Calculated properties

Compound; Symmetry; Theory; Result; experimental value
TiCoSn; F-43m, #216; optB86b-vdW; volume 17.1 Å³/atom; volume = 18.08 Å³/atom (diffraction)
phenacite-type Ge3N4; -; HSEsol; formation energy -0.20 eV/atom; Ge3N4 (phase not stated): formation enthalpy = -15.1 kcal/mol (298 K)
AlB2-type ScB2; P6/mmm; LAK; "elastic constant C33 404 GPa; elastic constant C44 196 GPa; elastic constant C66 240 GPa"; -
elpasolite Cs2AgBiCl6; -; BEEF-vdW; volume 34.2 Å³/atom; volume = 31.43 Å³/atom (293 K, diffraction)